With PET-OMat-S (machine-learned potential), we obtain for Pb7S4Se3 (R-3m) a shear modulus (Hill average) of 24.72 GPa, a Young's modulus (Hill average) of 63.27 GPa, an elastic constant C11 of 79.59 GPa, an elastic constant C12 of 26.62 GPa, an elastic constant C13 of 37.92 GPa and an elastic constant C33 of 67.42 GPa. With SevenNet-0 (machine-learned potential), we obtain for orthorhombic SnZnCdO<sub>4</sub> (Pmma, No. 51) a shear modulus (Hill average) of 42.64 GPa and a Young's modulus (Hill average) of 115.5 GPa. With Stillinger-Weber (force field), we obtain for Cd3HgS3Se (P3m1) a shear modulus (Hill average) of 34.22 GPa, a Young's modulus (Hill average) of 86.08 GPa, an elastic constant C11 of 106.8 GPa, an elastic constant C12 of 36.26 GPa, an elastic constant C13 of 33.47 GPa and an elastic constant C33 of 112.8 GPa. Calculations on cubic SrB<sub>6</sub> (Pm-3m, No. 221) (fixed LaB<sub>6</sub> cell) with DFT (PBEsol) yield a shear modulus (Hill average) of 118.9 GPa, a Young's modulus (Hill average) of 289.8 GPa, an elastic constant C11 of 465.8 GPa, an elastic constant C12 of 24.79 GPa and an elastic constant C44 of 76.54 GPa. With MACE-MPA-0 (machine-learned potential), we obtain for rhombohedral Lu<sub>3</sub>GaO<sub>6</sub> (R3, No. 146) a shear modulus (Hill average) of 68.47 GPa, a Young's modulus (Hill average) of 179.4 GPa, an elastic constant C11 of 280.9 GPa, an elastic constant C12 of 141.3 GPa, an elastic constant C13 of 99.39 GPa and an elastic constant C33 of 207.8 GPa. With DFT (PBEsol), we obtain for GaN a shear modulus (Hill average) of 108.2 GPa, a Young's modulus (Hill average) of 272.6 GPa, an elastic constant C11 of 346.2 GPa, an elastic constant C12 of 127.4 GPa and an elastic constant C13 of 91.80 GPa. Experiment gives it a shear modulus of 121 GPa (hexagonal, Voigt average of measured single-crystal stiffnesses), a Young's modulus of 294 GPa, a C11 of 390 GPa (wurtzite), a C12 of 145 GPa (298 K) and a C13 of 103.7 GPa (wurtzite, 0 K, antenna-transmission acoustic resonance). With GFN1-xTB (tight binding), we obtain for rhombohedral Al<sub>2</sub>PAs (R3m, No. 160) (fixed Ga<sub>2</sub>PAs cell) a shear modulus (Hill average) of 30.41 GPa, a Young's modulus (Hill average) of 74.71 GPa, an elastic constant C11 of 92.62 GPa, an elastic constant C12 of 27.19 GPa, an elastic constant C13 of 19.03 GPa and an elastic constant C33 of 96.93 GPa. Calculations on beta-MoSi2 (P6222) with DFT (PBE) yield a shear modulus (Hill average) of 149.5 GPa, a Young's modulus (Hill average) of 361.4 GPa, an elastic constant C11 of 405.4 GPa, an elastic constant C12 of 73.28 GPa, an elastic constant C13 of 123.2 GPa and an elastic constant C33 of 415.0 GPa. When MoSi2 (I4/mmm) is measured, the Young's modulus is 406.9 GPa (ceramic, about 5% porosity). When MoSi2 (tetragonal, I4/mmm) is measured, the shear modulus is 162.9 GPa (298 K, sample density 5.966 g/cm3, about 95% dense). With DFT (PBE), we obtain for cristobalite-type AlPO<sub>4</sub> (I-4, No. 82) a shear modulus (Hill average) of 22.59 GPa, a Young's modulus (Hill average) of 49.38 GPa, an elastic constant C11 of 67.54 GPa, an elastic constant C12 of -28.44 GPa and an elastic constant C13 of 13.39 GPa. Experiment gives AlPO4 (berlinite, P3121) a shear modulus of 33 GPa (single crystal, 298 K, isotropic average). Calculations on monoclinic SnCdSi<sub>2</sub>O<sub>6</sub> (C2/c, No. 15) with SevenNet-l3i5 (machine-learned potential) yield a shear modulus (Hill average) of 36.80 GPa, a Young's modulus (Hill average) of 96.76 GPa, a Poisson's ratio (Hill average) of 0.315, a longitudinal speed of sound in a polycrystal of 5.347 km/s, a transverse speed of sound in a polycrystal of 2.780 km/s and an elastic Debye temperature of 390.3 K. With Stillinger-Weber (force field), we obtain for trigonal Zn<sub>2</sub>Cd<sub>4</sub>SeS<sub>5</sub> (P3m1, No. 156) a shear modulus (Hill average) of 37.53 GPa, a Young's modulus (Hill average) of 95.91 GPa, an elastic constant C11 of 127.5 GPa, an elastic constant C12 of 45.07 GPa, an elastic constant C13 of 43.17 GPa and an elastic constant C33 of 129.0 GPa. Calculations on rhombohedral GaP (R-3m, No. 166) with GFN1-xTB (tight binding) yield a shear modulus (Hill average) of 33.24 GPa, a Young's modulus (Hill average) of 84.10 GPa, an elastic constant C11 of 94.95 GPa, an elastic constant C12 of 33.43 GPa, an elastic constant C13 of 35.02 GPa and an elastic constant C33 of 151.8 GPa. In experiments on GaP (F-43m), the shear modulus is 56.5 GPa and the Young's modulus is 140 GPa.